| Crystal | Symmetry | Case | Theory | Remark | Theoretical E$_{gap}$ [eV] | experiment |
|---|---|---|---|---|---|---|
| ScHfB$_{4}$ | Immm, No. 71 | - | HISS | - | 0.00 | - |
| BeAg2SiS4 | I-42m | - | hybrid DFT (HSE06) | - | 2.75 | - |
| Zr2As | I4/mmm | at 16 GPa | hybrid DFT (HSE06) | - | 0.00 | - |
| WSSe | P-3m1 | -2.4% biaxial strain in the (0001) plane | DFT (LDA) | - | 0.75 | WSSe (P3m1): optical gap 1.84 eV (film, 1 layer, photoluminescence band centre) |
| hexagonal Mg$_{3}$BN$_{3}$ | - | (11$\bar{2}$0) plane strained biaxially by +0.5% | RS-DDH | - | 3.24 | - |
| Sr$_{2}$Sc | R$\bar{3}$m, No. 166 | - | HISS | - | 0.00 | - |
| RhPd$_{5}$ | P4/mmm, No. 123 | - | DFT (r2SCAN) | - | 0.00 | - |
| Cu$_{2}$InSnSb$_{2}$ | R3m, No. 160 | - | OFR2 | doubtful: it relaxed to a cell whose proportions differ from the given one's by over 8% | 0.00 | - |
| Rb2Sc2F4Br3Cl | I4mm | - | DD-RSH-CAM | - | 7.85 | - |
| Pt2B | P63/mmc | +2.25% biaxial strain in the (0001) plane, other dimensions held | HISS+SOC | - | 0.00 | - |
| MoCo$_{2}$B$_{2}$ | I4/mmm, No. 139 | - | WC | - | 0.00 | - |
| OsTeSe | Pmn21 | on the lattice of FeTeSe | GW (G₀W₀@HSE06) | - | 1.09 | - |
| TlCdAsCl$_{6}$ | P312, No. 149 | cell parameters taken from TlCdSbCl$_{6}$ | DD-PBE0 | - | 4.88 | - |
| BaPd$_{2}$Sn$_{2}$ | C2/m, No. 12 | +0.8% [100] uniaxial strain | r2SCAN+SOC | - | 0.00 | - |
| WNb$_{2}$C$_{3}$ | Amm2, No. 38 | cell parameters taken from WMo$_{2}$C$_{3}$ | DFT (LDA) | - | 0.00 | - |
| KLaIn2I6 | R3 | - | r2SCANh | - | 3.30 | - |
| alpha-PbO2 | Pbcn | -0.5% uniaxial strain along [100] | hybrid DFT (HSE06) | - | 0.35 | unstrained PbO2 (β, P42/mnm): optical gap 1.7 eV |
| As$_{4}$TeSe$_{3}$Cl$_{4}$ | P1, No. 1 | - | MN12-SX | - | 1.51 | - |
| LuNbO4 | P21/c | - | RS-DDH | - | 3.90 | - |
| NiCu2 | P-62m | - | r2SCAN+rVV10 | - | 0.00 | - |
| InGaZnO$_{4}$ | R3m, No. 160 | (0001) plane strained biaxially by -2% | r2SCAN0 | - | 4.04 | unstrained InGaZnO4 (R-3m): band gap 3.27 eV (powder, optical gap) |
| Ag2H6As2IBr | Pm | - | hybrid DFT (HSE06) | - | 3.08 | - |
| Tl$_{2}$Na$_{2}$TiTe$_{4}$ | C222, No. 21 | - | r2SCANh | - | 2.01 | - |
| K$_{2}$HgSnSe$_{4}$ | I$\bar{4}$2m, No. 121 | - | hybrid DFT (HSE06) | - | 2.36 | K2HgSnSe4 (tetragonal): band gap 2.01 eV |